{"compound": "trigonal Cs3CdPb2F9", "space_group": "P-3m1, trigonal", "method": "DFT (PBEsol)", "effective mass of electrons [m₀]": 0.67}
{"compound": "tetragonal Li2ClBr", "space_group": "P4/mmm, tetragonal", "system": "H_i^0 defect, calculated in a cell of 32 atoms", "method": "DFT (PBE)", "computed width of the largest electronic gap close to EF [eV]": 2.129, "computed ε(lowest unoccupied) − ε(highest occupied) [eV]": 2.012}
{"compound": "monoclinic Sn4SeS3", "space_group": "Pm, monoclinic", "method": "DFT (PBEsol)", "computed energy gap [eV]": 0.60, "measured": "SnS0.75Se0.25 (alloy, orthorhombic, Pnma): smallest direct gap = 1.2 eV (film, UV-Vis transmission)"}
{"compound": "SiO2", "space_group": "I-4", "system": "Ge substituting for Si, 1 in 12", "method": "HSE06@PBE", "computed width of the largest electronic gap close to EF [eV]": 7.145, "computed ε(lowest unoccupied) − ε(highest occupied) [eV]": 7.145, "measured": "undoped SiO2 (phase not stated): band gap = 9.0 eV (indirect)"}
{"compound": "LaCN2Cl", "space_group": "P21/m", "system": "(010) surface, 6.0 Å film", "method": "DFT (PBEsol)", "computed Eg (direct) [eV]": 2.961}
{"compound": "PbBi2TiO6", "space_group": "R3", "system": "neutral Li interstitial, 30-atom cell, from the pure elements", "method": "rSCAN", "remark": "doubtful: it includes the strain energy of another functional's geometry", "formation enthalpy [eV]": -0.72}
{"compound": "Sn4Ge3", "space_group": "C2/m", "system": "(001) surface, 18.5 Å film", "method": "DFT (PBEsol)", "remark": "doubtful: it includes the strain energy of another functional's geometry", "E_surf [J/m²]": 0.46}
{"compound": "rhombohedral VCl3", "space_group": "R-3, rhombohedral", "system": "2D slab, 1-layer-thick film", "method": "PBE+D3(BJ)", "electron work function [eV]": 5.84}
{"compound": "monoclinic Au3CuSn4(100) surface", "space_group": "C2/m, monoclinic", "system": "thickness t = 16.1 Å", "method": "DFT (PBEsol)", "electron work function [eV]": 4.60}
{"compound": "scheelite-type YVO4", "space_group": "I4_1/a, tetragonal", "method": "DFT (PBEsol)", "cell parameter a [Å]": 5.009, "unit-cell parameter c [Å]": 11.13, "mass per unit volume [g/cm^3]": 4.850, "average nearest-neighbor distance [Å]": 1.828, "average bond length from Y to its 8 closest atoms [Å]": 2.350, "measured": "a = 5.04, c = 11.24 Å (powder, X-ray diffraction); YVO4 (I41/amd): density = 4.22 g/cm³ (298 K)"}
{"compound": "In4AsP3", "space_group": "P-43m", "method": "DFT-LDA", "mass per unit volume [g/cm^3]": 5.134, "average nearest-neighbor distance [Å]": 2.538, "cell parameter a [Å]": 5.876, "average bond length from As to its 4 closest atoms [Å]": 2.584, "average bond length from P to its 4 closest atoms [Å]": 2.531}
{"compound": "tetragonal TiTaNb2C4(110) surface", "space_group": "P4mm, tetragonal", "system": "thickness t = 4.4 Å", "method": "DFT (PBEsol)", "electronic DOS in a window of about ±0.2 eV centered on the Fermi energy [states/eV per atom]": 0.403}
{"compound": "zinc-blende SiGe", "method": "DFT (PBE)", "remark": "doubtful: it includes the strain energy of another functional's geometry", "mixing enthalpy (reference states: Si and Ge, both in space group Fd-3m) [meV atom⁻¹]": 24.82}
{"compound": "W3Se5S", "system": "2D slab", "method": "hybrid DFT (HSE06)", "computed energy gap [eV]": 2.06}
{"compound": "tetragonal CaLa2S4", "space_group": "I-42d, tetragonal", "system": "Na_Ca defect, on 1 of 4 sublattice sites", "method": "DFT (r2SCAN)", "substitution energy [eV]": 3.43}
{"compound": "MgCdZn3Se5", "space_group": "R3m", "method": "hybrid DFT (HSE06)", "computed Eg (direct) [eV]": 2.088}